Calculated properties

compound	space group	system	functional	remark	result	lab value
GePt2	Pnma, no. 62	-	PBEsol	-	volume 15 Å^3/atom	-
Ag3Ga3TaY	P-4m2, no. 115	+1.5% (110) biaxial strain, out-of-plane dimension fixed	PBEsol	-	theoretical band gap 0.0 eV	-
hafnium carbide	P6_3mc, no. 186	biaxially strained by -0.5% in the (0001) plane	PBE	doubtful	mean electronic dielectric constant ε∞ 14.05	-
HgZnS2	P3m1	-	Stillinger-Weber (force field)	-	volume 22 Å^3/atom	-
CdZn5S6	P3m1	at 0.5 GPa	PBEsol	-	theoretical band gap 1.6 eV	-
CdMg2O4Zn	P4/mmm, no. 123	ε_[110] = -1%, uniaxial	PBE	-	mean strain normal to the load axis 0.276 %	-
SnGe6Si3	Cm	+1.2% uniaxial strain along [100]	PBEsol	doubtful: the gap is so narrow that the bands may be crossed or inverted	theoretical smallest direct gap 0.331 eV	-
B2N6Sc3Y	Cm, no. 8	biaxially strained by -1% in the (100) plane	PET-OMAD-S (machine-learned potential)	-	volume 14 Å^3/atom	-
GeMgO2	P4/nmm, no. 129	-	LDA	-	theoretical band gap 0.6 eV	-
Heusler LiAg2Sn	Fm-3m	-	r2SCAN	doubtful: it includes the strain energy of another functional's geometry	formation energy -0.2 eV/atom	-
CrInO3	R3c, no. 161	-	r2SCAN+rVV10	-	theoretical band gap 1.8 eV	-
diplatinum silicide	I4/mmm, no. 139	-	RPBE	-	density of states within about 0.2 eV of the Fermi energy 0.253 states/eV per atom; average Fermi velocity 10.60 10⁵ m/s	-
LiTaO3	R-3c	-	PBE	doubtful: it includes the strain energy of another functional's geometry	formation energy -2.7 eV/atom	LiTaO3 (rhombohedral, R3c): formation enthalpy = -1416 kJ/mol (powder, 298 K, oxide melt solution calorimetry with thermochemical cycle)
N2PbSi	P3m1, no. 156	biaxially strained by +1% in the (0001) plane	r2SCAN+rVV10	-	theoretical band gap 1.3 eV	-
cuprous oxide	R-3m, no. 166	ε_[1-100] = -1.2%, uniaxial	PBEsol	-	lowest zone-center optical phonon frequency (negative if imaginary) 73.02 cm^-1	-
PbSe5Sn4	I4/mmm, no. 139	-	PBEsol	-	lowest zone-center optical phonon frequency (negative if imaginary) 28.51 cm^-1	-
Bi3Th5	P6_3/mcm, no. 193	-	r2SCAN	-	theoretical band gap 0.0 eV	-
YMn3Nb3Ge6	P6mm	+0.8% biaxial strain in the (0001) plane	PBEsol	-	strain perpendicular to the (0001) plane -0.426 %	-
CGa2S	P3m1, no. 156	-	PBE+D3(BJ)	-	electron effective mass m* 0.41 m_0	-
AlGa2InSb4	P1, no. 1	P1 atomic arrangement with 67% mixed pairs	HSEsol	doubtful: it includes the strain energy of another functional's geometry	energy difference ΔE with respect to the Cm ordered configuration 0.302 meV/atom	-
K2LaLuTe4	C2/m	-	MACE-MPA-0+D3(BJ) (machine-learned potential)	-	lowest zone-center optical phonon frequency (negative if imaginary) 51.14 cm^-1	-
CsCl-type RuZr	-	at p = 3 GPa	PBE	-	lattice constant a 3.248 Å; theoretical density 9.318 g/cm³; average nearest-neighbour interatomic distance 2.813 Å; d_min(Zr–first shell) 2.813 Å; longest Zr–neighbour distance in the first coordination sphere 2.813 Å; volume strain εV -1.567 %	RuZr (CsCl type, Pm-3m) at ambient pressure: a = 3.25 Å
Al3As2Sb	Cm, no. 8	biaxially strained by +3% in the (001) plane	LDA+SOC	-	theoretical band gap 0.9 eV	-
Mg2STe	P4/mmm, no. 123	at p = 4 GPa	HSE06@PBE	-	theoretical band gap 1.8 eV	-